Computed values

With DFT (PBEsol), we obtain for Al5Ni6Si in Cmmm a DOS within ~0.4 eV of E_F of 0.389 states/eV per atom, a VRH shear modulus G of 75.81 GPa, a modulus of elasticity (Hill average) of 199.2 GPa, a ν_VRH of 0.314, a longitudinal wave speed c_L in a polycrystal of 6.728 km s⁻¹ and a polycrystalline transverse sound velocity of 3.506 km s⁻¹.
With AM05, we obtain for Mn2STe in Pmc21 a DOS within ~0.2 eV of E_F of 0.546 states/eV per atom, a spin polarization near the Fermi level of -53.98 % and a largest local spin magnetic moment μ_spin of 4.073 Bohr magnetons.
With r2SCAN meta-GGA, we obtain for Al3NiCoRu in P3m1 an a-axis lattice constant of 4.088 Å, a lattice parameter c of 5.015 Å, a ρ of 6.854 g/cm³ and a mean nearest-neighbor separation of 2.473 Å.
With rVV10, we obtain for C2H6Zn in P21/c (at 1 GPa) a computed min. direct gap of 4.188 eV.
With DFT (PBEsol), we obtain for MgAg2Cl2Br2 in Cmmm (remark: without LO-TO splitting) a maximum zone-center phonon frequency (no LO-TO splitting) of 286 cm⁻¹.
Calculations on YLaH2I4 in C2/m with HSE06+D3(BJ) (remark: doubtful: it includes the strain energy of another functional's geometry) yield a formation energy from the elements of -1.69 eV per atom.
Calculations on LuOF (lutetium oxide fluoride) in R-3m with DFT (PBEsol) yield a volume of 12.3 Å³ per atom.
Calculations on Pb2GeZnTe4 in Cmmm with DFT (PBEsol) yield a formation energy from the elements of -0.15 eV per atom.
Calculations on CdPb3SSe3 in Immm (Imm2 order with 42% unlike pairs) with MS2 (remark: doubtful: it includes the strain energy of another functional's geometry) yield a total energy with respect to the Amm2-ordered phase of 0.519 meV per atom.
With r2SCAN meta-GGA, we obtain for TiNb4C3 in P63/mmc a volume of 13.3 Å³ per atom.
Calculations on Kr (krypton) in Im-3m with PBEsol+D3(BJ) yield a volume of 46.8 Å³ per atom.
Calculations on InGaCa in P63/mmc with WC yield a computed band-gap energy of 0.00 eV.
Calculations on C2H8N2 in P21/c (at 4 GPa) with HSE06+D3 yield a computed band-gap energy of 6.24 eV.
Calculations on Co3Ni in P-6m2 (+1% biaxial strain in the (0001) plane) with WC yield a magnetic moment per atom of 1.39 μB per atom.
Calculations on Ru3W2Ta3 in Imm2 with DFT (PBEsol) yield a computed band-gap energy of 0.00 eV.
With CHGNet 0.3.0 (machine-learned potential), we obtain for AlInBi4Se8 in P2/m (+2% uniaxial strain along [100]) a volume of 27.1 Å³ per atom.
With HSE06 hybrid DFT, we obtain for α-elemental mercury in R-3m a volume of 27.7 Å³ per atom. In the lab, it shows a volume of 23.35 Å³/atom (diffraction).
With PBEsol+DMFT, we obtain for B11 TiAu in P4/nmm (+1.6% uniaxial strain along [001]) a computed band-gap energy of 0.00 eV.
With SevenNet-l3i5 (machine-learned potential), we obtain for Ga7P5Sb2 in R3m a formation energy from the elements of -0.29 eV per atom.
Calculations on CdCoSe2 in P-4m2 with DFT-LDA (remark: not the ground state) yield an incompressibility of 27 GPa.
Calculations on LiHfCoGe in F-43m with r2SCAN meta-GGA yield a computed min. direct gap of 2.077 eV.
Calculations on Ga2Al2ScN5 in C2 with HSE06 hybrid DFT yield a volume of 11.5 Å³ per atom.
With DFT (PBEsol), we obtain for LaFe4Al8 in I4/mmm (spins ferromagnetic) a volume of 14.8 Å³ per atom.
Calculations on Ni2SrO6 in P-31m with rSCAN yield a largest local spin magnetic moment μ_spin of 0.235 Bohr magnetons.
With r2SCAN meta-GGA, we obtain for Ag3Ni5 in Cmmm a magnetic moment per atom of 0.36 μB per atom.
Calculations on Ca2HfTiO6 in I4/m (at 6 GPa) with HSE06 hybrid DFT yield a computed band-gap energy of 4.69 eV.
With HSE06+D3(BJ), we obtain for TiTa2SnS8 in P2/m (on the lattice of TiTa2VS8) a computed band-gap energy of 0.00 eV.
With r2SCAN meta-GGA, we obtain for In2Pd2AgAu in P3m1 a computed band-gap energy of 0.00 eV.
With r2SCAN meta-GGA, we obtain for InAgSr6 in I4/mmm (+0.75% uniaxial strain along [110]) a DOS within ~0.2 eV of E_F of 0.958 states/eV per atom, a strain-induced change in total energy of 0.077 meV per atom and a σ (uniaxial, tension positive) of 0.172 GPa.
Calculations on CuRbSi2 in P42/mmc with r2SCAN meta-GGA yield a formation energy from the elements of 0.58 eV per atom.
With HSE06 hybrid DFT, we obtain for GaIr3Mg2 in R-3m (on the lattice of Mg2Co3Ga) an incompressibility of 235 GPa.
Calculations on C5H5ClIN in P21/m (-1.5% uniaxial strain along [001]) with r²SCANh yield a computed band-gap energy of 3.01 eV.